Computed values

tetragonal BrF2I3Rb2 (I4mm)
functional: HISS
computed direct band gap: 2.882 eV
reciprocal of the direction-averaged inverse hole effective mass: 1.174 m_e

orthorhombic SnTe5Zn4 (Imm2)
functional: HSE
computed energy gap: 1.38 eV

PbCd2ZnSe4 (Cm), +1.6% biaxial strain in the (010) plane
functional: MACE-MPA-0 (machine-learned potential)
strain-induced change in total energy: 2.694 meV/atom
mean in-plane stress (negative in compression): 0.892 GPa

trigonal Al4AsGa2P5 (P3m1)
functional: GGA-PBEsol
m_e*: 0.34 m_e

21R-silicon carbide, +4.5% shear deformation between [1-100] and [0001]
functional: GGA-PBEsol
reciprocal of the direction-averaged inverse hole effective mass: 0.582 m_e
strain-induced change in total energy: 10.51 meV/atom
shear stress τ: 7.218 GPa
expt.: unstrained SiC (phase not stated): hole mass = 1 m_e (mean value)

cubic MnPd2Sn (Fm-3m)
functional: OFR2
cell volume per atom: 15.9 Å^3/atom
expt.: volume = 16.25 Å³/atom (diffraction)

rhombohedral rubidium hexafluororuthenate(V) (R-3m)
functional: MS-B86bl
largest single-site spin moment (m_max): 2.150 μB

trigonal BiRh3Zn2 (P-3m1)
functional: r²SCAN
density: 11.72 g/cm3
average nearest-neighbor distance: 2.597 Å
lattice constant a: 4.389 Å
unit cell dimension c: 5.507 Å
mean Bi-site bond distance (CN = 8): 2.721 Å

tetragonal BaFeLaO6Ta (I-4)
functional: vdW-DF2
computed energy gap: 0.00 eV

tetragonal BiS3Y4 (I4/mmm)
functional: HSEsol
computed energy gap: 0.00 eV

TaW3SSe7 (P3m1), -1% uniaxial strain along [11-20]
functional: r2SCAN+D3(BJ)
lattice constant a: 3.318 Å
unit cell dimension c: 25.88 Å
density: 8.920 g/cm3
average nearest-neighbor distance: 2.520 Å
shortest bond length from Ta to its first coordination sphere: 2.559 Å
maximum first-shell bond length around tantalum: 2.568 Å

triclinic CuMoSe4 (P-1)
functional: r²SCAN
ΔE_f: -0.25 eV atom⁻¹

monoclinic C3Cr2Y2 (C2/m), (001)-plane biaxial strain: +2%
functional: HSE
computed energy gap: 0.00 eV

rhombohedral Cl6FeMg (R-3), spin-polarized, FM
functional: r²SCAN
magnetic moment per atom: 0.50 Bohr magnetons per atom

rhombohedral COTe (R3m)
functional: rVV10
ΔE_f: -0.19 eV atom⁻¹

rhombohedral Ag2AlAuSc4 (R-3m)
functional: BEEF-vdW
cell volume per atom: 20.2 Å^3/atom